According to r²SCAN, monoclinic Hf3Se8Sn (space group P2, No. 3) has a formation energy of -1.11 eV atom⁻¹.

At the PET-OMAD-S (machine-learned potential) level, SrMgS2 (space group P4/mmm) (remark: without LO-TO splitting) shows a maximum zone-center phonon frequency (no LO-TO splitting) of 305 cm⁻¹.

At the r²SCAN level, rhombohedral As2B2BaO7 (space group R32, No. 155) shows an ε(0) of 10.5.

At the MACE-MPA-0 (machine-learned potential) level, orthorhombic BaCd2O3 (space group Immm, No. 71) (remark: without LO-TO splitting) shows a maximum zone-center phonon frequency (no LO-TO splitting) of 386 cm⁻¹.

At the MACE-MPA-0 (machine-learned potential) level, triclinic B2GeO3S3Zr (space group P1, No. 1) shows an average volume per atom of 17.4 Å3/atom.

According to r²SCAN, monoclinic Al2GaV3Zn6 (space group C2/m, No. 12) (at 8 GPa) has an electronic density of states near the Fermi level (within about 0.4 eV) of 0.311 states/eV per atom.

According to r²SCAN, Mg3BN3 (space group P4/mmm) (at 5 GPa) has an average volume per atom of 10.2 Å3/atom. Experimentally, Mg3BN3 (P63/mmc) at ambient pressure has a volume of 12.46 Å³/atom (diffraction).

According to CHGNet 0.3.0 (machine-learned potential), orthorhombic BaN8OSi6 (space group Imm2, No. 44) (-1.2% biaxial strain in the (001) plane) has an average volume per atom of 12.0 Å3/atom.

At the HSE06 level, BaNiBr6 (space group R-3m) shows a c44 of 8.94 GPa, a ν_VRH of 0.276, an isotropic aggregate VP of 1.966 km/s, a polycrystalline transverse sound velocity of 1.094 km/s and an elastic Debye temperature θD of 115.0 K.

According to PBEsol, tetragonal NiRhRu (space group I4mm, No. 107) has an electronic density of states near the Fermi level (within about 0.2 eV) of 1.358 states/eV per atom, a Fermi velocity averaged over the Fermi surface of 3.432 10⁵ m/s, a GH of 148.9 GPa, a Hill-averaged Young's modulus of 379.5 GPa, a c11 of 501.2 GPa and a c12 of 147.0 GPa.

At the PET-OMat-S+D3(BJ) (machine-learned potential) level, monoclinic KRbS4Sb2 (space group C2, No. 5) shows a GH of 8.71 GPa, a Hill-averaged Young's modulus of 22.65 GPa, a ν_VRH of 0.300, an isotropic aggregate VP of 2.980 km/s, a polycrystalline transverse sound velocity of 1.593 km/s and an elastic Debye temperature θD of 170.4 K.

According to LAK, tetragonal AlW5 (space group P4/mmm, No. 123) (remark: doubtful: it includes the strain energy of another functional's geometry) has a formation energy of 0.12 eV atom⁻¹.